GGA-PBEsol gives Ge1 Si9 [R3m, #160] a reciprocal of the direction-averaged inverse hole effective mass of 0.200 m0.

Measurements on GaF3 (R-3c) find a volume of 11.77 Å³/atom (293 K, diffraction). GGA-PBE gives α-GaF₃ a volume per atom of 12 Å^3/atom.

HSE06@PBE gives Al1 Ga1 In2 O6 [R3, #146] (-1.2% biaxial strain parallel to (0001)) a calculated lowest direct bandgap of 4.021 eV.

GGA-PBE predicts that ScInN2 [R-3m] has a static dielectric constant ε0 of 49.

GGA-PBEsol predicts that Au1 In1 O4 Zn1 [R3m, #160] has a ρ_calc of 8.084 g cm⁻³, an average nearest-neighbor distance of 2.076 angstrom, a lattice parameter a of 3.526 angstrom, a unit cell dimension c of 25.25 angstrom and an average of the 5 shortest interatomic distances from the In site of 2.097 angstrom.

PET-MAD-S 1.6 (machine-learned potential) gives As1 Br1 Cu1 Ga1 [I2₁2₁2₁, #24] a ΔHf of -0.3 eV per atom.

When unstrained Ga1 Na1 O6 Si2 (C2/c) is measured, the volume is 10.44 Å³/atom (diffraction). GGA-PBE predicts that Ga1 Na1 O6 Si2 [C2/c, #15] (ε_[010] = +2.25%, uniaxial) has a volume per atom of 11 Å^3/atom.

PET-OMat-S (machine-learned potential) gives Co2 Mn1 Ni1 [P4mm, #99] a Hill shear modulus of 101.3 GPa and an E_Hill of 247.6 GPa.

Stillinger-Weber (force field) gives Hg3 Se8 Zn5 [P3m1, #156] an incompressibility of 61 GPa.

GGA-PBEsol gives layered LiNiO₂ [R3̄m, #166] (+1.5% biaxial strain parallel to (0001)) a total magnetic moment per atom of 0.2 Bohr magnetons per atom.

GGA-PBE gives AlSi2NbO8 [I-4m2] a calculated bandgap of 3.1 eV.

HSE06@PBE predicts that C8 Si7 Sn1 [Cm, #8] (P = 9 GPa) has a calculated lowest direct bandgap of 2.575 eV.

GGA-PBEsol gives Cu1 O2 Zn1 [P3m1, #156] (remark: without LO-TO splitting) a highest phonon wavenumber at q = 0 (without LO–TO splitting) of 481 cm-1.

PET-OMat-S (machine-learned potential) gives As1 Ga3 N1 P1 [P3m1, #156] (+2.4% biaxial strain parallel to (112̄0)) a strain energy of 10.18 meV per atom and a mean in-plane normal stress in the tension-positive convention of 3.392 GPa.

GFN1-xTB (tight binding) predicts that ZrSe2 [P-3m1] (remark: doubtful: it relaxed to a cell whose proportions differ from the given one's by over 8%) has a volume per atom of 24 Å^3/atom.

When Rb4 S4 Sn1 (P-43n) is measured, the volume is 33.81 Å³/atom (294 K, diffraction). revPBE gives Rb4 S4 Sn1 [P4̄3m, #215] a volume per atom of 38 Å^3/atom.